DFT-r2SCAN run on Ta2W2Mo3 (space group C2/m, #12) finished: calculated band gap Eg = 0.00 eV
DFT (LDA) run on Bi2Te3 (space group R-3m, #166), -2.25% biaxial strain in the (0001) plane, other dimensions held (remark: doubtful: the gap is so narrow that the bands may be inverted) finished: harmonic mean of the directional hole effective masses = 0.041 m_e [measured: unstrained Bi2Te3 (R-3m): hole mass 0.21 m_e (300 K)]
rVV10 run on Pb2SSe (space group P4/nmm, #129) finished: atomic volume = 28.9 Å³ per atom
HSE06@PBE run on monoclinic ZrO2, +2.25% biaxial strain in the (001) plane finished: calculated band gap Eg = 5.47 eV [measured: unstrained ZrO2 (P21/c): band gap 5.5 eV]
DFT-r2SCAN run on Ta4MoS8 (space group P-3m1, #164) (remark: doubtful: it includes the strain energy of another functional's geometry) finished: E_form = -1.06 eV atom⁻¹
r²SCAN+D3(BJ) run on ilmenite-type MgSnO3 finished: C33 = 251.1 GPa, C44 = 79.71 GPa, Poisson's ratio (Hill) = 0.275, polycrystalline longitudinal elastic wave velocity vl = 7.020 km s⁻¹, transverse acoustic velocity vT in polycrystalline form = 3.910 km s⁻¹, elastic Debye temperature θD = 579.8 K
MACE-MPA-0 (machine-learned potential) run on Mg2LaTaO6 (space group R-3, #148), -2% biaxial strain in the (0001) plane finished: atomic volume = 12.8 Å³ per atom
PET-OMat-S (machine-learned potential) run on Ru3ZnN (space group Pm-3m, #221) finished: polycrystalline longitudinal elastic wave velocity vl = 6.316 km s⁻¹, transverse acoustic velocity vT in polycrystalline form = 3.445 km s⁻¹, elastic Debye temperature θD = 488.7 K
GW (G0W0 from PBE) run on ZnF2 (space group Fm-3m) finished: calculated smallest direct gap = 6.779 eV [measured: ZnF2 (P42/mnm): band gap 7.0 eV]
revPBE run on CdIn2Se4 (space group Aem2, #39) finished: calculated band gap Eg = 0.85 eV [measured: CdIn2Se4 (P-42m): band gap 1.55 eV (photocurrent spectral response in a photoelectrochemical cell)]
optB88-vdW run on Sc2TiAlO6 (space group P4/mmm, #123) (remark: doubtful: it includes the strain energy of another functional's geometry) finished: E_form = -3.13 eV atom⁻¹
DFT (LDA) run on AuAgPb3 (space group C2, #5), -4.5% uniaxial strain along [001], other dimensions held finished: calculated band gap Eg = 0.00 eV